Boltzmann transport at a constant relaxation time (r²SCAN's bands fitted to HSE06's, with spin-orbit coupling) predicts that orthorhombic SrCdO2 (space group Pnma, No. 62) has a maximum n-type power factor at 600 K (τ = 10 fs) of 6.2 μW/(cm K²), a maximum n-type power factor along the best axis at 600 K (τ = 10 fs) of 6.6 μW/(cm K²), a maximum p-type power factor at 600 K (τ = 10 fs) of 44.0 μW/(cm K²), a best-axis power factor S²σ at optimal hole doping at 600 K for a relaxation time of 10 fs of 117.8 μW/(cm K²), a hole conductivity effective mass at p = 10²¹ cm⁻³ and 600 K of 1.57 m_0 and a p-type Seebeck coefficient S (CRTA, p = 10²¹ cm⁻³, T = 600 K) of 156 μV/K.

r²SCAN+rVV10, from the optical spectrum predicts that monoclinic Ni2RhIr2 (space group Cm, No. 8) has a free-carrier plasma frequency ωp of 5.12 eV.

G0W0 from r²SCAN gives Zn2Sc3SbS8 (space group R-3m) (start: r²SCAN, carriers: holes) a mh* (G0W0, lightest direction) of 0.38 m_0, a G₀W₀ quasiparticle hole mass in the direction of largest mass of 1.19 m_0, an assured hole density-of-states effective mass (G0W0) of 3.57 m_0, a p-type Fermi surface complexity factor Nv*K* from G0W0 of 11.5 and an assured Nv*K* for holes from single-shot GW of 11.5.

r2SCAN meta-GGA gives orthorhombic CdIn2GeN4 (space group Cmc21, No. 36) a formation enthalpy of -0.1 eV atom⁻¹.

HSE06+D3 predicts that tetragonal K8ZnTe2Se4 (space group I-4, No. 82) has a magnetic moment of 0.0 Bohr magnetons per atom.

HSE06 hybrid DFT predicts that PbSn2PoTe2 (space group I4/mmm) has a computed minimum direct energy gap of 0.32 eV.

r²SCAN+rVV10 predicts that tetragonal Na3PdH5 (space group P4/mbm, No. 127) has a mean atomic volume of 12 Å3/atom.

r²SCAN+rVV10 gives cubic Au3TaTe4 (space group P-43m, No. 215) a formation enthalpy of -0.2 eV atom⁻¹.

r²SCAN+D4 predicts that Bi4As4O11S (space group P-1) has a K0 of 30 GPa.

r²SCAN+U gives cubic ZnCoCr4O8 (space group F-43m, No. 216) a calculated density of 5.27 g/cm^3 and an E_compound − E_competing phases of 1 meV/atom.

r2SCAN meta-GGA predicts that tetragonal V2MoSi(201) (space group P42/mmc, No. 131) has a surface energy of 2.8 J m-2.

r²SCAN+U predicts that rhombohedral K2Hg3NiO6 (space group R-3, No. 148) has a mean atomic volume of 17 Å3/atom.

In the lab, CaF2 (Fm-3m) shows a smallest direct gap of 11.7 eV (fluorite, single crystal, Γ15-Γ1 interband transition, above exciton peak, reflection spectra). HSE06 hybrid DFT predicts that cubic CaF2 (space group Fm-3m, No. 225) has a computed minimum direct energy gap of 9.72 eV.

HSE06 hybrid DFT gives tetragonal InSiAsO6 (space group P42nm, No. 102) a mean atomic volume of 10 Å3/atom.

r²SCAN+U+rVV10 gives NaTi2Cl9 (space group P63/m) a magnetic moment of 0.0 Bohr magnetons per atom.

Boltzmann equation in r²SCAN predicts that monoclinic La2Si2P5H (space group P21, No. 4) (temperature: 300) has a directionally averaged lattice thermal conductivity κL at 300 K from the r2SCAN phonon BTE of 5.69 W m-1 K-1, a smallest principal value of the lattice thermal conductivity tensor at 300 K calculated with the r²SCAN functional of 2.94 W m-1 K-1, a maximum-to-minimum directional phonon thermal conductivity ratio at 300 K from the r²SCAN functional of 2.8, a mean relative phonon linewidth at 300 K (r2SCAN) of 1.0 % and a fractional contribution of intermode tunnelling to κph at T = 300 K from the phonon Boltzmann equation in r2SCAN of 3.26 %.

r2SCAN meta-GGA gives rhombohedral Gd3InO6 (space group R-3, No. 148) (remark: without scattering by spins) a lattice thermal conductivity κa at 300 K from r2SCAN BTE calculations of 11.11 W m-1 K-1, a b-axis κl at T = 300 K obtained by solving the BTE with the r²SCAN functional of 11.11 W m-1 K-1, a κL,c(300 K) from DFT (r2SCAN) + phonon BTE of 9.68 W m-1 K-1, a directionally averaged lattice thermal conductivity κl at 300 K for a monoisotopic composition (Peierls–Boltzmann equation, r2SCAN) of 10.70 W m-1 K-1 and a κL along the highest-κ direction at 300 K (r2SCAN, BTE) of 11.11 W m-1 K-1.

r2SCAN meta-GGA predicts that tetragonal HfTi4Ta4W (space group P4/m, No. 83) has a calculated density of 11.93 g/cm^3, an E_compound − E_competing phases of 152 meV/atom, an E_coh of 6.35 eV atom⁻¹ and a DOS at EF of 1.46 per eV per atom.

r2SCAN meta-GGA predicts that cubic ordered Ba0.375Sr0.125Ca0.5 (space group Im-3m, No. 229) has a magnetic moment of 0.0 Bohr magnetons per atom.

r2SCAN meta-GGA gives InMo3Se6 (space group Amm2) (remark: the magnetic order is undecided) a magnetic moment of 0.0 Bohr magnetons per atom.

HSE06 hybrid DFT gives rhombohedral (SF3)(BF4) (space group R3m, No. 160) a computed bandgap energy of 7.8 eV.

r²SCAN, from the optical spectrum gives orthorhombic Pd5Te4 (space group Pmm2, No. 25) (wavelength: 633, thickness: 10) a free-carrier plasma frequency ωp of 3.18 eV.

r²SCAN, with a core hole predicts that hexagonal Ba3Ni2 (space group P-6m2, No. 187) (element: Ni) has a mean Ni 2p3/2 core-level binding energy from core-hole calculations of 852.03 eV and a site-to-site spread in Ni 2p3/2 binding energy (max − min) of 0.01 eV.

When V2WO6 (P42/mnm) is measured, the ordered moment is 0.9 μB (for V, neutron powder diffraction). r²SCAN+U+rVV10 gives tetragonal V2WO6 (space group P42/mnm, No. 136) a highest magnetic moment on any atom of 1.50 μB, a spontaneous magnetization of 0.00 T and an E(lowest non-FM order) − E(FM) of -20 meV per magnetic atom.

r2SCAN meta-GGA gives the (110) surface of NaAuS (space group C2/m) a surface energy of 0.2 J m-2.

r²SCAN with the gap of HSE06, with independent particles predicts that zincblende BP has a 193 nm k value of the film of 1.44 and an index of refraction of the film at 193 nm of 4.91.

r²SCAN, of the electrons alone, at long wavelengths gives cubic Hf3GeO8 (space group P-43m, No. 215) a birefringence magnitude of 0.000 and an index of refraction (n) of 2.140.

r²SCAN+rVV10 with independent particles and HSE06's gap, where absorption reaches 1 per μm gives cristobalite-like GeSe2 (space group I-42d) (gap: HSE06, wavelength: 589, thickness: 500) (remark: by direct transitions alone, 0.47 eV above the indirect gap) an absorption onset (α = 1 μm⁻¹) of 2.84 eV.

HSEsol gives orthorhombic KInSb4 (space group Pnma, No. 62) a formation enthalpy of -0.3 eV atom⁻¹.

r²SCAN+rVV10 gives hexagonal NF3 (space group P63mc, No. 186) a computed minimum direct energy gap of 7.45 eV.

r2SCAN meta-GGA predicts that CdSc2O4 (space group Pnma) has a calculated density of 5.41 g/cm^3, an E_compound − E_competing phases of 58 meV/atom and an E_coh of 5.98 eV atom⁻¹.

r2SCAN meta-GGA predicts that monoclinic NaSmRhTaO6 (space group P21/m, No. 11) has an optical dielectric constant of 6.41, a wavenumber of the softest optical phonon of 46 cm^-1, a maximum zone-center phonon frequency with LO-TO splitting of 924 cm^-1, a largest principal Born effective charge of Ta of 10.43 e and a largest principal refractive index of 2.57.